Calculated properties

1. Fe2 Ga1 Ti1 (space group Fm-3m, no. 225): DFT (PBEsol) volume 11.9 Å³ per atom [measured: volume = 12.54 Å³/atom (diffraction)]
2. Al2 Co2 Ti1 (space group I4/mmm, no. 139): DFT (PBEsol) DOS near E_F (about ±0.4 eV) 0.936 states/eV per atom, spin polarisation in the vicinity of the Fermi level -28.98 %, maximum spin magnetic moment on a single atom 1.315 μ_B
3. Ir1 Pt1 Sc2 (space group P4/mmm, no. 123): MACE-MPA-0 (machine-learned potential) B_0 152 GPa
4. K1 Rh1 Se2 (space group R3m, no. 160), (11-20) slab, 7.7 Å slab: DFT (PBEsol) VBM depth below vacuum 3.67 eV
5. Co1 Cu1 (space group R-3m, no. 166), (11-20) slab, 6.2 Å slab: r²SCAN+rVV10 E_vac − E_F 4.47 eV
6. Nb1 W7 (space group P4/mmm, no. 123), Hf_{Nb} defect, site fraction 1/4: DFT (PBEsol) substitutional energy 0.18 eV
7. Co2 Cu1 Fe1 Ge8 La4 (space group Cm, no. 8): hybrid DFT (HSE06) theoretical energy band gap 0.00 eV
8. La1 Mn1 O6 Sb1 (space group P312, no. 149), (11-20) slab, 10.2 Å slab: vdW-DF-cx VBM depth below vacuum 5.53 eV
9. Ir2 Si1 (space group Pnma, no. 62), Sb_{Si} defect, site fraction 1/8: r²SCAN+SOC DOS near E_F (about ±0.4 eV) 0.489 states/eV per atom
10. Cs1 F1 H2 Na2 (space group Immm, no. 71), (010) slab, 4.6 Å slab: hybrid DFT (HSE06) conduction band minimum below the vacuum level 0.65 eV
11. delta-Sb2Te, As_{Sb} defect (site 1 of 3), site fraction 1/24: r²SCAN+D3(BJ) cell parameter a 4.289 Å, unit-cell edge length c 17.76 Å, average distance from the impurity site to the 3 nearest atoms 2.743 Å, relative variation of the volume per atom -0.874 %
12. Al1 Ga1 In1 Sb3 (space group P3m1, no. 156): PBEsol0 theoretical width of the largest electronic gap close to E_F 1.027 eV, theoretical energy separation between the highest filled and lowest empty states 1.027 eV
13. C14 Laves phase Na2Ba (space group P63/mmc, no. 194): r²SCAN+SOC DOS near E_F (about ±0.4 eV) 0.798 states/eV per atom
14. Ga8Te4Se3S (space group P1), Bi substituting for Se (site 2 of 3), 1 in 6: r²SCAN+D3(BJ) theoretical width of the largest electronic gap close to E_F 0.576 eV, theoretical energy separation between the highest filled and lowest empty states 0.000 eV
15. K2LaO6I (space group Fm-3m), neutral I interstitial, 40-atom cell: DFT (r2SCAN) largest displacement magnitude among host-lattice atoms 0.727 Å
16. Cd3 S1 Se4 Zn2 (space group Cm, no. 8), V_{Zn}^× defect (site 1 of 2), 30-atom simulation cell: DFT (r2SCAN) (remark: doubtful: the moment doesn't fit the electron count, so bands are partly filled on this k-mesh) theoretical width of the largest electronic gap close to E_F 1.090 eV, theoretical energy separation between the highest filled and lowest empty states 0.000 eV
17. V2AlC MAX phase, S_{C} defect, site fraction 1/8: DFT (PBEsol) DOS near E_F (about ±0.4 eV) 0.591 states/eV per atom
18. Ba2 La4 O2 Sb3 (space group I4/mmm, no. 139), (101) slab, 4.8 Å slab: BEEF-vdW (remark: doubtful: it includes the strain energy of another functional's geometry) surface formation energy 0.63 J/m2
19. Bi1 Cl1 O2 Sr1 (space group P21/m, no. 11): DFT (LDA) mean clamped-ion dielectric constant 3.783, directionally averaged long-wavelength refractive index 1.945
20. Mn1 Ti1 V2 (space group Immm, no. 71), (100) slab, 7.3 Å slab: SevenNet-0 (machine-learned potential) surface formation energy 2.67 J/m2
21. Ag1 O2 Sr1 (space group C2/m, no. 12): SevenNet-l3i5 (machine-learned potential) B_0 76 GPa
22. VMoSi (space group P-62m), (10-10) surface, 23.0 Å film: r²SCAN+SOC E_vac − E_F 4.58 eV
23. Cd3 Hg2 S4 Se1 (space group I-4m2, no. 119), (100) slab, 4.2 Å slab: DFT (PBEsol) conduction band minimum below the vacuum level 4.06 eV
24. Au7 Pt1 Ti1 (space group Imm2, no. 44): SevenNet-0 (machine-learned potential) (remark: doubtful: it relaxed to a cell whose proportions differ from the given one's by over 8%) volume 17.5 Å³ per atom